Within DFT (r2SCAN), SnPO<sub>3</sub>F (tin(II) monofluorophosphate) [P1, no. 1] (remark: without LO-TO splitting) is found to have a top zone-centre optical mode of 1168 cm⁻¹. Within DFT (PBEsol), Li<sub>2</sub>NaBr<sub>3</sub> [Cmc2<sub>1</sub>, no. 36] is found to have a V/N of 27.2 Å³/atom. SnAc<sub>3</sub>C [Pm-3m, no. 221] was studied in r2SCAN+rVV10, where its heat of formation equals -0.41 eV atom⁻¹. D019 SnFe<sub>3</sub> [P6<sub>3</sub>/mmc, no. 194] was studied in DFT (r2SCAN), where its transport spin polarization equals 74 %, its lowest Drude plasma frequency in any crystal direction equals 5.00 eV, its maximum plasma frequency over all directions equals 5.62 eV, its resistivity–mean free path product equals 11.8 10⁻¹⁶ Ω m², its ρλ along the best axis equals 9.8 10⁻¹⁶ Ω m² and its (ρλ)_max (worst axis) equals 13.0 10⁻¹⁶ Ω m². Within r2SCAN+U, CdNiF6 [R-3] is found to have a heat of formation of -1.87 eV atom⁻¹. WOBrF [Immm, no. 71] was studied in r2SCAN+rVV10, where its heat of formation equals -1.80 eV atom⁻¹. TcTa [Pm-3m, no. 221] was studied in phonons alone in r2SCAN, at 300 K, where its electron MFP at 300 K from r²SCAN equals 49.0 nm. NbSr<sub>2</sub>TlO<sub>6</sub> [R-3, no. 148] was studied in a calculation of effective masses (r2SCAN on HSE06's structure, without spin-orbit coupling), where its hole effective mass in the lightest direction equals 1.23 m0, its effective hole mass m<sub>h</sub>* along the direction of largest mass equals 1.31 m0, its vertical energy spacing from the valence band edge to the next band below equals 0.07 eV, its minimum energy separation to the next conduction band for states near the CBM equals 1.46 eV and its minimum splitting between the top two valence bands near the VBM equals 0.02 eV. Th<sub>2</sub>CsTe<sub>6</sub> [Immm, no. 71] was studied in DFT (r2SCAN), where its solar absorptance of a flat surface equals 63 %, its −Re(ε)/Im(ε) at a wavelength of 633 nm equals 0.00, its 633 nm reflectivity equals 33 % and its luminous transmittance in daylight (10 nm film) equals 66 %. Within r2SCAN+rVV10 with independent particles and HSE06's gap, titanite-type CaGe<sub>2</sub>O<sub>5</sub> [C2/c, no. 15] is found to have an ion-clamped dielectric constant within the independent-particle approximation (IPA) of 3.34, a reciprocal dispersive power of 51.1, a polarization-dependent absorption edge shift of 0.47 eV and an absorption coefficient at 589 nm of 0.00 per μm. Within r2SCAN, without spin-orbit coupling, YInTeO6 [P321] is found to have an effective mass of electrons of 0.41 m0. LiHg2ScO4 [C2/m] was studied in DFT (r2SCAN), where its mass density equals 7.99 g/cm³, its formation energy ΔE<sub>cp</sub> relative to the most competing phases equals 58 meV per atom and its cohesive energy equals 4.00 eV atom⁻¹. Within r2SCAN+rVV10, Hf<sub>2</sub>N<sub>2</sub>Se [Immm, no. 71] is found to have a mass density of 8.89 g/cm³, a formation energy ΔE<sub>cp</sub> relative to the most competing phases of 58 meV per atom and a cohesive energy of 7.05 eV atom⁻¹. Within DFT (r2SCAN), Ni<sub>2</sub>HoBaO<sub>6</sub> [R3, no. 146] (remark: 4f moments left out) is found to have a largest local moment of 0.77 μB, a volume magnetization μ<sub>0M</sub> of 0.10 T, a spin polarization ratio at the Fermi energy (absolute value) of 92 % and a ferromagnetic stabilization energy relative to the lowest competing magnetic order of 47 meV per magnetic atom. ZrMo<sub>2</sub>O<sub>8</sub> (zirconium molybdate) [C2/m, no. 12] was studied in r2SCAN+rVV10, where its heat of formation equals -2.54 eV atom⁻¹. Within r2SCAN+rVV10, pyrite FeS2 [Pa-3] is found to have a heat of formation of -0.56 eV atom⁻¹. When FeS2 (Pa-3) is measured, the formation enthalpy is -178.2 kJ/mol, or -0.6156 eV/atom (pyrite, 298 K). WLa<sub>2</sub>O<sub>6</sub> [P2<sub>1</sub>2<sub>1</sub>2<sub>1</sub>, no. 19] was studied in DFT (r2SCAN), where its high-frequency relative permittivity equals 4.41, its lowest optical phonon frequency ω<sub>opt</sub>(Γ) equals 55 cm⁻¹, its top of the phonon spectrum at Γ with the LO–TO correction applied equals 819 cm⁻¹ and its average polar-mode frequency ⟨ω⟩ equals 162 cm⁻¹. Within r2SCAN, of the electrons alone, NaKTe [P6<sub>3</sub>mc, no. 186] is found to have a refractive index (RI) of 2.023 and a n<sub>max</sub> − n<sub>min</sub> of 0.017. AgRb<sub>3</sub>O [Pm-3m, no. 221] was studied in DFT (r2SCAN) (remark: without LO-TO splitting), where its top zone-centre optical mode equals 166 cm⁻¹. ZrSiTe (zirconium silicon telluride) [P4/nmm, no. 129] was studied in r2SCAN+rVV10, where its V/N equals 22.3 Å³/atom. In experiments on it, the volume is 21.58 Å³/atom (diffraction). Within r2SCAN+rVV10, In<sub>3</sub>La [Pm-3m, no. 221] is found to have a net magnetization of 0.00 μB/atom. Within hybrid DFT (HSE06), Zn<sub>2</sub>RaAs<sub>2</sub> [I4/mmm, no. 139] is found to have a theoretical E<sub>g</sub>^dir of 0.95 eV. Within DFT (r2SCAN), UAl<sub>2</sub>O<sub>6</sub> [P4<sub>2</sub>/mnm, no. 136] is found to have a mass density of 6.71 g/cm³, a formation energy ΔE<sub>cp</sub> relative to the most competing phases of 55 meV per atom and a cohesive energy of 6.52 eV atom⁻¹. Within DFT (r2SCAN), MoPt2-type VPt2 [Immm] is found to have a V/N of 14.6 Å³/atom. When it is measured, the volume is 14.39 Å³/atom (diffraction). Within DFT (r2SCAN), SnKO<sub>2</sub>F [Pmma, no. 51] is found to have a theoretical band gap E<sub>g</sub> of 1.61 eV. LiHF<sub>2</sub> (lithium bifluoride) [I-4m2, no. 119] was studied in DFT (r2SCAN), where its mass density equals 1.84 g/cm³ and its cohesive energy equals 3.83 eV atom⁻¹. When LiHF2 (R-3m) is measured, the density is 2.22 g/cm³. Within r2SCAN+D4, averaged at 300 K, SbSBr (antimony sulfobromide) [Pmmn, no. 59] is found to have an average effective mass of holes of 0.20 m0. Within DFT (r2SCAN), ordered CoGa<sub>0.5</sub>Al<sub>0.5</sub> [Fm-3m, no. 225] is found to have a net magnetization of 0.00 μB/atom. NbO<sub>2</sub>Br (niobium dioxide bromide) [P2<sub>1</sub>/m, no. 11] was studied in a calculation of effective masses (r2SCAN on HSE06+D3's structure, without spin-orbit coupling), where its hole effective mass in the lightest direction equals 0.98 m0, its effective hole mass m<sub>h</sub>* along the direction of largest mass equals 5.85 m0, its vertical energy spacing from the valence band edge to the next band below equals 0.40 eV, its minimum energy separation to the next conduction band for states near the CBM equals 0.07 eV and its minimum splitting between the top two valence bands near the VBM equals 0.07 eV. LiCdGaF6 [P312] was studied in r2SCAN, of the electrons alone, at long wavelengths, where its refractive index (RI) equals 1.505 and its n<sub>max</sub> − n<sub>min</sub> equals 0.001. Within DFT (r2SCAN), Ta<sub>15</sub>HfO<sub>35</sub> [Pm, no. 6] is found to have a V/N of 13.9 Å³/atom. LaGaO<sub>3</sub> (lanthanum gallate) [P4/mbm, no. 127] was studied in DFT (r2SCAN), where its net magnetization equals 0.00 μB/atom.